* Sn7C (Pmm2): HSE06 calculated band gap 0.00 eV
* SrGaInS₄ (strontium gallium indium sulfide) (P4/nbm): r²SCAN calculated band gap 2.76 eV
* Ti2PtSi2 (Immm): TM calculated band gap 0.00 eV
* CdZn₃SeTe₃ (Amm2), -0.5% (010) biaxial strain: PBEsol+D3 calculated band gap 0.77 eV
* Zn₃PI₃ (Pm), -1.2% uniaxial strain parallel to [100]: HSE03 calculated band gap 2.85 eV
* hcp Mg: LDA calculated band gap 0.00 eV [measured: band gap = 0 eV (hex, a metal, no gap)]
* In₂Ga₄NP₄As (P1), +1% (100) biaxial strain: DD-RSH-CAM calculated band gap 0.89 eV
* Ru-Rh-Al compound RuRh₂Al₃ (P4/mmm): TPSS calculated band gap 0.00 eV
* CdZnPb2SbP3 (P1), at 8 GPa: LDA calculated band gap 0.00 eV
* W2Ru (P4/mmm), on the lattice of Ta2Ru: HSE06 calculated band gap 0.00 eV
* AlN (F-43m), +1.5% uniaxial strain along [111], other dimensions held: r²SCAN calculated band gap 3.88 eV [measured: unstrained AlN (zincblende, F-43m): band gap = 5.34 eV]
* Ga₆P₂As₃Sb (Pmm2), in the unit cell of In₆P₂As₃Sb: HISS calculated band gap 0.00 eV
* Au₂S (gold sulfide) (Pn-3m), under 1 GPa: M05-2X calculated band gap 5.28 eV
* Zr₄V₃CrGe₄ (zirconium vanadium chromium germanide) (C2/m), under 5 GPa: LDA calculated band gap 0.00 eV
* Li₃ReO₄ (lithium rhenium oxide) (I-42m), under 5 GPa: HSE06 calculated band gap 1.96 eV
* NaBC (P63/mmc), -3% biaxial strain in the (0001) plane: HSE06 calculated band gap 1.51 eV
* Cu-Al compound CuAl₃ (P-3m1): PBEsol calculated band gap 0.00 eV
* Mo2GaC (R3m): PBEsol calculated band gap 0.00 eV [measured: Mo2GaC (MAX phase, P63/mmc): band gap = 0 eV (a metal, no gap)]
* Cs₂MgCl₄ (cesium magnesium chloride) (I4/mmm): MN12-SX calculated band gap 5.50 eV
* Al2CS (I-42d): DD-r2SCANH calculated band gap 3.00 eV
* Mg₂Cd₂ZnS₅ (magnesium cadmium zinc sulfide) (Imm2): M06-SX calculated band gap 3.19 eV
* NaY₂AgSe₄ (sodium yttrium silver selenide) (P2/m), under 1 GPa: HSE06 calculated band gap 2.48 eV
* CuAuGa₂S₄ (copper gold gallium sulfide) (I-4): HSE06 calculated band gap 1.63 eV
* Cu2HgGeTe2SSe (Cm), +2.4% uniaxial strain along [001]: HSE06 (remark: doubtful) calculated band gap 0.50 eV
* Sn2HfSiO6 (R3), -2% biaxial strain in the (0001) plane: HSE06 calculated band gap 2.66 eV
* Sc₅GaN₆ (scandium gallium nitride) (P2/m): r2SCAN0 calculated band gap 2.32 eV
* In₄PSb₃ (R3m), in the unit cell of Ga₄PSb₃: HSE06 (remark: doubtful) calculated band gap 0.22 eV
* Y₂ScGaN₄ (yttrium scandium gallium nitride) (Pmmm), in the unit cell of Y₂ScInN₄: HSE06 calculated band gap 1.42 eV
* Ga₅AsSb₄ (Cm): r²SCAN calculated band gap 0.35 eV [measured: GaAs0.2Sb0.8 (alloy, F-43m): band gap = 0.68 eV (polycrystal, 300 K, optical)]
* CB₄Cl₆O (R3m), under 1.5 GPa: r2SCAN+D3(BJ)-ATM calculated band gap 4.41 eV
* HgZn₂SeTe₂ (Imm2), uniaxial [010] strain of +1%, laterally clamped: HSE06 calculated band gap 1.00 eV
* InGaZnO₄ (indium gallium zinc oxide) (R3m), uniaxial [11-20] strain of -4.5%, laterally clamped: PBEsol calculated band gap 1.23 eV [measured: unstrained InGaZnO4 (R-3m): band gap = 3.27 eV (powder, optical gap)]